## hexagonal CrNb3S6 (P6_322, no. 182), NM calculation
SCAN results
remark: doubtful: it includes the strain energy of another functional's geometry
ΔE vs. ferromagnetic start: 1332 meV per Cr atom

## rhombohedral Zr3Mn3Bi2 (R32, no. 155), FM state
r2SCAN results
density of states N(E) averaged over approximately E_F ± 0.4 eV: 0.799 states/eV per atom
near-E_F spin polarization: 1.51 %
largest on-site spin moment: 3.555 Bohr magnetons

## trigonal PdPt2 (P-3m1, no. 164)
PET-OMat-S (machine-learned potential) results
lowest q = 0 optical phonon frequency ν_opt (minus sign if imaginary): 61.69 cm^-1

## trigonal Bi5SbSe3Te3 (P3m1, no. 156)
r2SCAN+rVV10 results
arithmetic mean of the Voigt and Reuss shear moduli: 20.59 GPa
Young's modulus (Voigt–Reuss–Hill average): 51.49 GPa
elastic modulus C11: 81.43 GPa
elastic modulus C12: 22.88 GPa
elastic modulus C13: 23.20 GPa
elastic modulus C33: 34.59 GPa

## Ge
r2SCAN+D3(BJ) results
remark: without LO-TO splitting
top zone-centre optical mode: 303 cm^-1
observed: highest zone-centre phonon 301 cm⁻¹ (Raman spectroscopy)

## TiAlP2 (P-4m2)
PBE results
cell volume per atom: 22 Å³/atom

## thortveitite-type In2Ge2O7 (C2/m)
PBEsol results
hole eff. mass (directional harmonic avg.): 1.203 m_e

## rhombohedral NiO (R-3m, no. 166), +1.8% [1-100]/[0001] shear strain
vdW-DF results
largest on-site spin moment: 1.319 Bohr magnetons
observed: unstrained NiO (rhombohedral, R-3m): ordered moment 2 μB (for Ni, neutron diffraction)

## orthorhombic Ba2SrTi3O9 (Amm2, no. 38)
PBE results
electron band mass: 0.65 m_e

## tetragonal Al3Ni2 (P4/mmm, no. 123)
revTPSS results
density of states N(E) averaged over approximately E_F ± 0.2 eV: 0.427 states/eV per atom

## tetragonal CdMg4O5 (I-4m2, no. 119), (001)-plane biaxial strain: -0.8%
PBEsol results
electron band mass: 0.34 m_e

## rock-salt BaO, under 4 GPa pressure
r2SCAN results
remark: without LO-TO splitting
top zone-centre optical mode: 145 cm^-1
observed: BaO (Fm-3m) at ambient pressure: highest zone-centre phonon 146 cm⁻¹ (infrared TO mode)